Simulation summary

[DFT-PBE] Sr2H3I (P-3m1), +2% uniaxial strain along [1-100]: lowest optical phonon frequency at Γ (imaginary shown as negative) = 64.61 1/cm, ⟨ε_∞⟩ = 4.524, direction-averaged n(0) = 2.127
[DFT-PBEsol] HfZrSe4, sheet, +2.4% biaxial strain in its plane: CBM depth below vacuum = 5.07 eV
[DFT-PBE] PtAu (#123), +1% biaxial strain in the (110) plane: volume per atom = 16.8 Å3/atom
[rev-vdW-DF2] BiTaTe4 (#187), -2.25% uniaxial strain along [11-20]: mean density of states in a window of roughly ±0.2 eV centred on E_F = 0.863 states/eV per atom, E_strained − E_unstrained = 1.368 meV/atom, longitudinal stress in uniaxial tension (+) or compression (−) = -0.520 GPa
[DFT-PBE] hcp Ni (P63/mmc): volume per atom = 10.9 Å3/atom; vs measured: Ni (Fm-3m): volume 10.94 Å³/atom (293 K, diffraction)
[DFT-PBE] VCrB7C (Pm), +2.25% biaxial strain in the (001) plane, other dimensions held: mean density of states in a window of roughly ±0.2 eV centred on E_F = 0.144 states/eV per atom
[DFT-PBEsol] GeSi3O8 (P2/m), +2% biaxial strain in the (001) plane: m_e* = 0.42 m_0
[PET-MAD-S 1.6 (machine-learned potential)] TaNbRu2 (#139) (remark: doubtful: it relaxed to a cell whose proportions differ from the given one's by over 8%): c44 = 70.57 GPa, polycrystalline Poisson's ratio ν (Hill average) = 0.390, polycrystalline longitudinal elastic wave velocity v_l = 4.641 km s⁻¹, polycrystalline transverse sound velocity = 1.972 km s⁻¹, Debye temperature from elastic constants = 264.5 K
[DFT-PBEsol] Ca2ZnCl6, freestanding sheet: ionization energy = 7.86 eV
[DFT-PBEsol] BaCaCu2O4 (#38), on the lattice of BaSrCu2O4: mean density of states in a window of roughly ±0.2 eV centred on E_F = 0.190 states/eV per atom
[MACE-MPA-0 (machine-learned potential)] MgRh4O8 (#160): c44 = 25.02 GPa, polycrystalline Poisson's ratio ν (Hill average) = 0.384, polycrystalline longitudinal elastic wave velocity v_l = 5.092 km s⁻¹, polycrystalline transverse sound velocity = 2.207 km s⁻¹, Debye temperature from elastic constants = 321.3 K
[DFT-PBEsol] cubic perovskite magnesium titanate: volume per atom = 11.0 Å3/atom; vs measured: MgTiO3 (R-3): volume 10.26 Å³/atom (diffraction)
[DFT-PBEsol] tungsten disulfide (WS2) (#194), +1% uniaxial strain along [11-20] (remark: doubtful: it includes the strain energy of another functional's geometry): E_strained − E_unstrained = 1.841 meV/atom
[rev-vdW-DF2] AuInAsCl (#156): mean density of states in a window of roughly ±0.2 eV centred on E_F = 0.469 states/eV per atom
[DFT-PBEsol] Co3PtSi4 (#146), at 4 GPa: unit-cell parameter a = 6.314 Å, c-axis lattice parameter = 7.843 Å, crystal density = 8.909 g/cm^3, average nearest-neighbour interatomic distance = 2.331 Å, mean bond length between the Pt site and its 13 nearest neighbours = 2.597 Å
[DFT-PBEsol] V2MoReSeS7, freestanding sheet (remark: doubtful): CBM depth below vacuum = 5.29 eV
[SCAN] GeSi2 (#119), -0.5% biaxial strain in the (001) plane: E_strained − E_unstrained = 0.579 meV/atom, average in-plane stress (σ_xx + σ_yy)/2 (tensile > 0) = -0.870 GPa
[PBE0@PBE] cubic double perovskite Sr2CdWO6: computed minimum vertical band gap = 5.587 eV
[hybrid DFT (HSE06)] K4HgCS (#160), +1% biaxial strain in the (0001) plane: computed energy gap = 0.83 eV
[PBE+D3(BJ)] Ta3NbS7Se (#156) (remark: doubtful): mean density of states in a window of roughly ±0.4 eV centred on E_F = 0.650 states/eV per atom
[DFT-PBEsol] MgZnSe2 (Cm), -2.4% uniaxial strain along [001]: m_e* = 0.14 m_0
[DFT-PBE] Ti3N2O3 (#8), +1% biaxial strain in the (010) plane, other dimensions held: directional harmonic mean hole mass ⟨1/m_h*⟩⁻¹ = 1.048 m_0, E_strained − E_unstrained = 2.474 meV/atom, average in-plane stress (σ_xx + σ_yy)/2 (tensile > 0) = 3.695 GPa
[MACE-MPA-0 (machine-learned potential)] V6NiSi (#200): volume per atom = 12.6 Å3/atom
[DFT (r2SCAN)] Th2CoN3 (#71): formation energy from the elements = -1.44 eV per atom
[DFT-PBE] MgZn5O6 (#8), +1.6% biaxial strain in the (001) plane, other dimensions held: average nearest-neighbour interatomic distance = 2.018 Å, shortest bond length from O to its first coordination sphere = 2.005 Å, distance from oxygen to the furthest atom in its first coordination sphere = 2.040 Å
[PBE+D3] CdZnTe2 (Pmn21), +1% biaxial strain in the (001) plane: volume per atom = 31.6 Å3/atom
[PBE+D3(BJ)] Al2AsSb (R3m), +0.75% biaxial strain in the (0001) plane: volume per atom = 26.1 Å3/atom
[DFT (r2SCAN)] LuVS4 (I41/amd), -3% uniaxial strain along [110]: unit-cell parameter a = 8.761 Å, c-axis lattice parameter = 7.205 Å, crystal density = 4.260 g/cm^3, average nearest-neighbour interatomic distance = 2.232 Å, shortest bond length from Lu to its first coordination sphere = 2.752 Å, distance from lutetium to the furthest atom in its first coordination sphere = 2.833 Å
[PBE+U] SrCr4O7 (C2/c): highest spin moment of any atom = 2.970 Bohr magnetons
[HSE03] lutetium tantalate (LuTaO4) (#13): computed minimum vertical band gap = 5.789 eV
[MACE-MPA-0 (machine-learned potential)] hafnium silicate (HfSiO4) (#4), -1% biaxial strain in the (001) plane: volume per atom = 20.1 Å3/atom; vs measured: unstrained HfSiO4 (I41/amd): volume 10.73 Å³/atom (diffraction)
[AM05] Na3VO4 (I-42m), at 4 GPa: volume per atom = 14.2 Å3/atom